DFT results

trigonal B5AlP5As (P3m1, No. 156), ε_[11-20] = +3%, uniaxial by PET-OMat-S (machine-learned potential) → cell volume per atom 13.7 Å3/atom
K2CdTiO4 (I-4) by r²SCAN+D3(BJ) → cell volume per atom 16.9 Å3/atom
orthorhombic Sr4Ga3Si (Pmm2, No. 25) by r2SCAN → cell volume per atom 30.3 Å3/atom
rhombohedral RbIF6 (R-3m, No. 166) by AM05 → cell volume per atom 18.7 Å3/atom
monoclinic Sr2TiIrO6 (C2/m, No. 12) by PBEsol → cell volume per atom 11.9 Å3/atom
MgVN2 (R-3m), spins ferromagnetic by PBEsol → cell volume per atom 9.0 Å3/atom
Li2RhGa (F-43m), -2.4% biaxial strain in the (001) plane by rev-vdW-DF2 → cell volume per atom 13.2 Å3/atom; vs measured: unstrained Li2RhGa (F-43m): volume 13.72 Å³/atom (diffraction)
Pd2Au3In3 (P-62m) by PBEsol → cell volume per atom 17.9 Å3/atom
monoclinic Cu4AuSn (C2, No. 5) by r2SCAN → cell volume per atom 14.2 Å3/atom
Pb2Zn3S5 (R3m), at 3 GPa by HSE06 → cell volume per atom 23.7 Å3/atom
L10 NiFe (P4/mmm) by MEAM (force field) → cell volume per atom 11.5 Å3/atom; vs measured: volume 11.49 Å³/atom (diffraction)
orthorhombic mercuric oxide by HSE06+D3 → cell volume per atom 17.2 Å3/atom; vs measured: volume 16.07 Å³/atom (diffraction)
ScGe3 (Cmcm) by rVV10 → cell volume per atom 19.3 Å3/atom
cubic ZnRh7 (Fm-3m, No. 225) by HSE12 → cell volume per atom 13.4 Å3/atom
tetragonal ZrNiGe4 (P4/mmm, No. 123) by PBEsol → cell volume per atom 17.4 Å3/atom
tetragonal Y2Ga2Ti2N (I4/mmm, No. 139) by PET-MAD-S 1.6 (machine-learned potential) → cell volume per atom 22.5 Å3/atom
tetragonal La2Ni3ZnSb4 (P-4m2, No. 115) by r2SCAN → cell volume per atom 21.0 Å3/atom
V2WNb2 (R-3m) by PBEsol → cell volume per atom 15.3 Å3/atom
InBi (P-6m2), +2% uniaxial strain along [0001] by r²SCAN+D3(BJ) → cell volume per atom 29.4 Å3/atom; vs measured: unstrained InBi (P4/nmm): volume 29.88 Å³/atom (diffraction)
orthorhombic Ir4Ni5Pt (Amm2, No. 38) by PET-OMat-S (machine-learned potential) → cell volume per atom 12.9 Å3/atom
TiCoCuNi (F-43m) by r2SCAN (remark: doubtful: a missing or small moment may come from starting with too little spin, or none) → cell volume per atom 11.8 Å3/atom
rhombohedral SrNiSb2O6 (R3, No. 146) by PBEsol → cell volume per atom 14.0 Å3/atom
orthorhombic Mn2Fe2Pd3 (Imm2, No. 44) by r2SCAN (remark: doubtful: it relaxed to a cell whose proportions differ from the given one's by over 8%) → cell volume per atom 14.2 Å3/atom
hexagonal dinickel germanide (P-62m, No. 189), ε_biax = -2% in the (0001) plane by r2SCAN → cell volume per atom 11.7 Å3/atom
PtTl2F6 (P-3m1), -1.5% uniaxial strain along [1-100] by PET-OMat-S (machine-learned potential) → cell volume per atom 17.7 Å3/atom
orthorhombic CdZn3Se2Te2 (Pmm2, No. 25) by PET-OMat-S+D3(BJ) (machine-learned potential) → cell volume per atom 26.8 Å3/atom
Al3GaS4F4 (P3m1) by HSE06+D3 → cell volume per atom 19.5 Å3/atom
Zr4HfSiN2 (P-6m2), +1.2% biaxial strain in the (0001) plane by r2SCAN → cell volume per atom 16.9 Å3/atom
orthorhombic BeHgZn3S5 (Imm2, No. 44) by PET-OMAD-S (machine-learned potential) → cell volume per atom 19.2 Å3/atom
β-oxygen by vdW-DF-C09 → cell volume per atom 14.8 Å3/atom
monoclinic C7H3F2N (P21/m, No. 11), at 3 GPa by PET-OMAD-S+D3(BJ) (machine-learned potential) → cell volume per atom 9.5 Å3/atom; vs measured: C7H3F2N (P21/m) at ambient pressure: volume 11.80 Å³/atom (172 K, diffraction)
tetragonal CaLiGa3 (I-4m2, No. 119) by PBEsol → cell volume per atom 19.0 Å3/atom